When TlBaOBr (No. 12) is calculated with an optimally tuned hybrid with spin-orbit coupling, the calculated E_gap is 3.46 eV.
When Ce2ThO6 (No. 139) is calculated with HSE06, the calculated E_gap is 3.47 eV.
When Ba2IrPtGa2 (No. 4) is calculated with r2SCAN+rVV10, the calculated E_gap is 0.00 eV.
When Rb2O2 (Immm) is calculated with HSE06, the calculated E_gap is 3.40 eV.
When AgCuI2 (No. 156) is calculated with HSE06, the calculated E_gap is 2.16 eV.
We ran HSE06 on inverse spinel magnesium orthostannate (No. 74) and found that its calculated E_gap is 4.52 eV.
We ran HSE06 on In3TaSe4 (No. 217) and found that its calculated E_gap is 2.18 eV.
We ran DD-r2SCANH with spin-orbit coupling on RbLuW2O8 (P-3m1) and found that its calculated E_gap is 8.22 eV.
We ran r²SCAN on MgAu2Ga (P63/mmc) and found that its calculated E_gap is 0.00 eV.
We ran r²SCAN on PbAlF5 (No. 15) and found that its calculated E_gap is 5.80 eV.
We ran HSE06 on Cu2ZrBr6 (No. 148) and found that its calculated E_gap is 2.55 eV.
When Na2Sc2Si3O10 (No. 2) is calculated with HSE06, the calculated E_gap is 6.44 eV.
When Lu2O2S (P-3m1) is calculated with GW (G0W0 from r2SCAN), the calculated E_gap is 4.74 eV. Experimentally, it has a band gap of 4.48 eV (powder, diffuse reflectance).
When lutetium oxysulfate (Lu2O2(SO4)) (No. 15) is calculated with HSE06, the calculated E_gap is 7.27 eV.
We ran DD-r2SCANH with spin-orbit coupling on CuCdI3 (No. 164) and found that its calculated E_gap is 2.45 eV.
When Rh2O3 (R-3c) is calculated with HSE06, the calculated E_gap is 2.53 eV. In experiments on it, the band gap is 1.4 eV (I).
When Y2O2(SO4) (C2/c) is calculated with HSE06, the calculated E_gap is 6.97 eV.
We ran HSE06 on PbGe(BO3)2 (No. 148) and found that its calculated E_gap is 5.44 eV.
When CdAlBr3Cl (No. 2) is calculated with HSE06+D3, the calculated E_gap is 3.58 eV.
When HfBrCl (No. 164) is calculated with HSE06+D3, the calculated E_gap is 1.28 eV.
When beta-GaAlO3 is calculated with DD-r2SCANH with spin-orbit coupling, the calculated E_gap is 6.79 eV. In experiments on GaAlO3 (alloy, R-3c), the band gap is 6.45 eV (film, XPS energy-loss onset).
When UOF4 (R3m) is calculated with HSE06, the calculated E_gap is 4.66 eV.
We ran HSE06 on Tl2Ge2SiO5 (No. 5) and found that its calculated E_gap is 2.14 eV.
We ran HSE06 on Sr3WN4 (No. 61) and found that its calculated E_gap is 3.44 eV.
We ran HSE06 on Cs2Ge2O3 (No. 199) and found that its calculated E_gap is 2.44 eV.
When Tl2AlTeI3 (No. 4) is calculated with r2SCAN+rVV10, the calculated E_gap is 1.78 eV.
We ran PBE on Co2S (No. 225) and found that its calculated E_gap is 0.00 eV.
We ran DD-r2SCANH on h-magnesium oxide (No. 194) and found that its calculated E_gap is 7.06 eV. When MgO (magnesia, Fm-3m) is measured, the band gap is 7.8 eV.
When lithium indium oxide (LiInO2) (No. 166) is calculated with HSE06, the calculated E_gap is 3.98 eV. When LiInO2 (tetragonal, I41/amd) is measured, the band gap is 4.0 eV (powder, UV-vis diffuse reflectance).
When Cs2TeS3 (No. 62) is calculated with r2SCAN+rVV10, the calculated E_gap is 2.59 eV.
When Li2BaCaH6 (No. 225) is calculated with HSE06, the calculated E_gap is 2.82 eV.
When strontium chloride (SrCl2) (No. 129) is calculated with HSE06, the calculated E_gap is 5.70 eV. As measured, SrCl2 (Fm-3m) has a band gap of 7.5 eV.